Calculated properties

PBE+D3(BJ) run on Sn3PtS8 in C2/m finished: lattice parameter a = 23.22 Å, lattice parameter b = 3.642 Å, lattice parameter c = 6.299 Å, ρ = 5.229 g/cm^3, ⟨dNN⟩ = 2.502 Å, conventional unit cell angle β = 105.6 °
MACE-MPA-0 (machine-learned potential) run on GaIn₂Sb₃ in P3m1 (remark: without LO-TO splitting) finished: maximum zone-center phonon frequency (no LO-TO splitting) = 191 1/cm
PET-OMAD-S (machine-learned potential) run on MoVTaP₃ in P6̄ finished: lowest q = 0 optical phonon frequency ν_opt (minus sign if imaginary) = 169.5 1/cm
DFT-r2SCAN run on Sr5Ge3H in I4/mcm (remark: doubtful: it includes the strain energy of another functional's geometry) finished: enthalpy of formation = -0.67 eV/atom
PBE+U run on In₆Ni₉GdTb₂ in P6̄2m finished: enthalpy of formation = -0.30 eV/atom
revTPSS run on ZrCo2 in Fd-3m finished: average volume per atom = 13.2 Å³/atom [expt.: volume 13.89 Å³/atom (diffraction)]
DFT-PBE run on magnesium cobaltite in Pmmn, -2.4% biaxial strain in the (100) plane finished: average volume per atom = 9.4 Å³/atom
DFT-PBEsol run on β-cobalt metal finished: θD from elastic constants = 539.1 K [expt.: Debye temperature 410 K (cubic)]
DFT-PBEsol run on rock-salt vanadium(IV) carbide finished: K0 = 330 GPa
DFT-PBE run on Co₆WTi in P4/mmm, +2.25% biaxial strain in the (001) plane, other dimensions held finished: electronic density of states near the Fermi level (within about 0.2 eV) = 1.055 states/eV per atom, direction-averaged in-plane stress σip (positive for tension) = 11.04 GPa
DFT-PBEsol run on alpha-LiAlO2 in R-3m, +0.75% biaxial strain in the (0001) plane finished: static dielectric constant κ = 11.7
GW (G0W0 from PBE) run on tetragonal zirconium(IV) oxide, +1.5% biaxial strain in the (110) plane finished: theoretical electronic band gap = 5.47 eV [expt.: unstrained ZrO2 (tetragonal, P42/nmc): band gap 5.8 eV]
DFT (LDA) run on TiSiO4 in Cmmm finished: electron band mass = 0.82 mₑ
DFT (LDA) run on Ni2SSe in P4mm finished: electronic density of states near the Fermi level (within about 0.2 eV) = 1.154 states/eV per atom, average Fermi velocity = 3.196 10⁵ m/s
DFT-r2SCAN run on Zn4Ta2O9 in P-3c1, -1.5% biaxial strain in the (0001) plane finished: ε⊥ (normal to the (0001) plane) = 1.258 %
DFT-PBE run on GaSc2N3 in P-3m1 finished: enthalpy of formation = -1.26 eV/atom
DFT-PBE run on HfCoNiSi2 in I-4m2 finished: enthalpy of formation = -0.72 eV/atom
Tersoff (force field) run on Ge5Si in P3m1, -1% biaxial strain in the (0001) plane finished: lowest q = 0 optical phonon frequency ν_opt (minus sign if imaginary) = 95.57 1/cm
DFT-PBEsol run on K4InTaCl12 in R-3m, +1.5% biaxial strain in the (0001) plane (remark: doubtful) finished: hole effective mass (harmonic mean over directions) = 2.213 mₑ
revPBE run on trilayer nickelate La-438, +2% biaxial strain in the (001) plane finished: net magnetization = 0.13 μ_B/atom
DFT (LDA) run on W₂Nb in Fmmm finished: electronic density of states near the Fermi level (within about 0.2 eV) = 0.445 states/eV per atom, average Fermi velocity = 8.374 10⁵ m/s
PBE+D3(BJ) run on diarsenic tritelluride in C2/m finished: lattice parameter a = 14.08 Å, lattice parameter b = 4.034 Å, lattice parameter c = 9.726 Å, ρ = 6.444 g/cm^3, ⟨dNN⟩ = 2.746 Å, conventional unit cell angle β = 96.23 ° [expt.: a = 14.4 Å (300 K, on the paper's own axes), density 6 g/cm³ (300 K)]
GW (G0W0 from PBE) run on PbCsI₂Br in Pmmm, started as Pmmm finished: theoretical electronic band gap = 3.14 eV
DFT-PBE run on Sn₄S₅TeSe₂ in Cm (remark: doubtful: the gap is so narrow that the bands may be crossed or inverted) finished: theoretical lowest direct bandgap = 0.132 eV